- B2 ScPt (Pm-3m): revPBE volume 18.4 Å³ per atom [experiment: volume = 17.45 Å³/atom (diffraction)]
- CuF (F-43m): DFT-r2SCAN volume 13.7 Å³ per atom